DFT results

Compound, Space group, System, Functional, Remark, Result, lab value
chalcopyrite CuAlS2, I-42d, "+1% biaxial strain in the (001) plane, other dimensions held", DFT-r2SCAN, -, calculated E_g (direct) 2.215 eV, "unstrained CuAlS2 (chalcopyrite, I-42d): band gap 3.5 eV (298 K)"
Y4Zn3Ga, R-3m, +2.4% uniaxial strain along [1-100], DFT-PBEsol, -, electronic density of states near the Fermi level (within about 0.2 eV) 0.947 states/eV per atom; energy relative to the unstrained structure 3.777 meV/atom; uniaxial stress (tension positive) 2.291 GPa, -
BeZn2Te3, Cmc21, -, PET-OMAD-S+D3(BJ) (machine-learned potential), -, formation energy per atom -0.30 eV per atom, -
AgCd2InS4, Cm, -, SCAN, -, formation energy per atom -0.67 eV per atom, -
MgAgAs-type TiPtGe, -, -, MS2, -, V/N 17.4 Å³ per atom, -
YBiO4, I41/amd, on the lattice of YVO4, mBJ, -, harmonic average of the effective mass of holes over crystal directions 0.637 m₀, -
Fe10CoPd, C2/m, -, DFT-PBEsol, -, V/N 11.5 Å³ per atom, -
Mg2CdI6, C2/m, at 8 GPa, rev-vdW-DF2, -, electron effective mass 0.43 m₀, -
AuZn2Ag, P4/mmm, -, DFT-r2SCAN, -, V/N 15.6 Å³ per atom, AuZn2Ag (Fm-3m): volume 15.60 Å³/atom (diffraction)
SrZrIrAl, F-43m, -, rSCAN, -, formation energy per atom -0.23 eV per atom, -
Co4ZnAl3, P4/mmm, on the lattice of Co4ZnGa3, BEEF-vdW, -, electronic density of states near the Fermi level (within about 0.2 eV) 0.359 states/eV per atom, -
CsK2InBr4, I4/mmm, at 2 GPa, GLLB-SC, -, harmonic average of the effective mass of holes over crystal directions 0.447 m₀, -
Sn6SiGe3, Imm2, -, GFN1-xTB (tight binding), -, V/N 29.2 Å³ per atom, -
Mo4AlGeC2, P-6m2, -, DFT-r2SCAN, -, stiffness matrix element C33 355.4 GPa; stiffness matrix element C44 123.4 GPa; Hill-averaged Poisson ratio 0.285; longitudinal wave speed c_L in a polycrystal 6.636 km s⁻¹; S-wave velocity of the polycrystalline material 3.636 km s⁻¹; Θ_D (elastic) 509.8 K, -
Nb2CoCu, I4/mmm, -, DFT-r2SCAN, -, formation energy per atom 0.09 eV per atom, -
In2GaAs3, Immm, -, RPA@r²SCAN, -, formation energy per atom -0.06 eV per atom, -
HfFe2In, P4/mmm, on the lattice of TiFe2In, MS0, -, electronic density of states near the Fermi level (within about 0.2 eV) 0.553 states/eV per atom; avg. Fermi velocity v_F 3.998 10⁵ m/s; DOS spin polarization near E_F -8.95 %; maximum local spin moment 1.999 Bohr magnetons, -
In4GaN5, I4/m, -0.8% uniaxial strain along [100], DFT-PBEsol, -, energy relative to the unstrained structure 0.605 meV/atom; uniaxial stress (tension positive) -1.922 GPa, -
BaSrPBr, R3m, -, PET-OMat-S (machine-learned potential), -, stiffness matrix element C44 13.88 GPa; Hill-averaged Poisson ratio 0.255; longitudinal wave speed c_L in a polycrystal 3.465 km s⁻¹; S-wave velocity of the polycrystalline material 1.987 km s⁻¹; Θ_D (elastic) 200.2 K, -
Cs2AlGaC4O12, P-1, -2% uniaxial strain along [100], DFT-HSE06, -, calculated E_gap 6.17 eV, -
triclinic NbS3, -, -0.8% biaxial strain in the (001) plane, HSE06+D3, -, calculated E_g (direct) 1.501 eV; energy relative to the unstrained structure 1.182 meV/atom; mean in-plane stress (negative in compression) -1.522 GPa, "unstrained NbS3 (type II, P21/m): band gap 0.38 eV (Peierls gap 2Δ of the charge-density-wave state)"
HfTaSe4, C2/m, -, r²SCAN+rVV10, -, electronic density of states near the Fermi level (within about 0.2 eV) 0.347 states/eV per atom, -
Sr2RuAlO6, Fm-3m, -1% biaxial strain in the (001) plane, DFT-PBEsol, not the ground state, net magnetization 0.24 μB/atom, -
MgAu8, I4/mmm, -, LAK, -, electronic density of states near the Fermi level (within about 0.2 eV) 0.301 states/eV per atom, -
TaNiGe, Imm2, -, DFT-HSE06, -, electronic density of states near the Fermi level (within about 0.2 eV) 0.302 states/eV per atom, -
CoPt3Ni3, Imm2, on the lattice of CoAu3Ni3, HISS, -, calculated E_gap 0.00 eV, -
MgZn3S4, P-43m, -, PET-MAD-S 1.6+D3(BJ) (machine-learned potential), -, longitudinal wave speed c_L in a polycrystal 5.569 km s⁻¹; S-wave velocity of the polycrystalline material 2.852 km s⁻¹; Θ_D (elastic) 350.5 K, -
Sr3Al3Ge2TaO14, P321, -, DFT (LDA), -, electron effective mass 0.45 m₀, -
Pd4InSn2Sb, I4/mmm, -, DFT-r2SCAN, doubtful, electronic density of states near the Fermi level (within about 0.2 eV) 0.550 states/eV per atom, -
AuNiSn, P-62m, "+1.6% biaxial strain in the (11-20) plane, other dimensions held", WC, -, electronic density of states near the Fermi level (within about 0.2 eV) 0.618 states/eV per atom, -
1T-PtS2, P-3m1, -, vdW-DF-cx, -, VRH shear modulus G 42.66 GPa; VRH-averaged elastic modulus E 102.2 GPa; stiffness matrix element C11 218.4 GPa; stiffness matrix element C12 66.31 GPa; stiffness matrix element C13 37.47 GPa; stiffness matrix element C33 30.00 GPa, -
C12H12S4, P21/c, at 4 GPa, rVV10, -, calculated E_gap 0.99 eV, -